PbS (lead sulfide) (P2₁/m) | DFT-r2SCAN (remark: without LO-TO splitting) | ω_max(Γ): 263 1/cm [experiment: PbS (Fm-3m): highest zone-centre phonon 65.04 cm⁻¹ (300 K, zone-centre TO phonon)]
GeIBr₂ (C2/m), P = 4 GPa | HSE06+D3 | calculated Eg (direct): 3.139 eV
HfZr2GeO8 (P-42m) | DFT-r2SCAN | calculated Eg (direct): 4.412 eV
MoBr₆ (R-3), P = 8 GPa | DFT (LDA) (remark: without LO-TO splitting) | ω_max(Γ): 262 1/cm
Hg₄MgSeTe₄ (Imm2), P = 2 GPa | LC-ωPBE | average volume per atom: 31 Å³ per atom
Al₅MoTi₂ (Pmmm) | DFT-HSE06 (remark: doubtful: it includes the strain energy of another functional's geometry) | formation energy: -0.4 eV per atom
Cs2TlInBr4 (P2/m) | PET-OMat-S (machine-learned potential) | formation energy: -1.4 eV per atom
PbHgS2 (P3m1) | MS2 | electron effective mass: 0.16 m₀
Ga₂InAs₃ (I-4m2) | DFT-r2SCAN | average volume per atom: 25 Å³ per atom
Pd₅Zr (Cmmm) | DFT-PBEsol | formation energy: -0.6 eV per atom
VHf₂S₂Se₃Te (Cm) | HSE06+D3(BJ) | density of states within about 0.4 eV of the Fermi energy: 0.224 states/eV per atom | spin polarization near EF: 33.70 % | largest local magnetic moment (spin contribution): 1.602 Bohr magnetons | formation energy referenced to the Cm phases of Hf₃S₂Se₃Te and V₃S₂Se₃Te: 38.85 meV/atom
Sn₃HfS₆Se₂ (C2/m) | AM05 (remark: doubtful: it includes the strain energy of another functional's geometry) | formation energy: -0.6 eV per atom
CsRbLiAlH6 (P3m1) | DFT-HSE06 | calculated Eg (direct): 3.715 eV
NbLu₂KO₆ (R3) | SOGGA (remark: doubtful) | electron effective mass: 3.33 m₀
L21 InPd₂Ti | rVV10 | bulk modulus K: 140 GPa
AuYSTe (R-3m) | MS-B86bl (remark: doubtful: it includes the strain energy of another functional's geometry) | formation energy: -1.2 eV per atom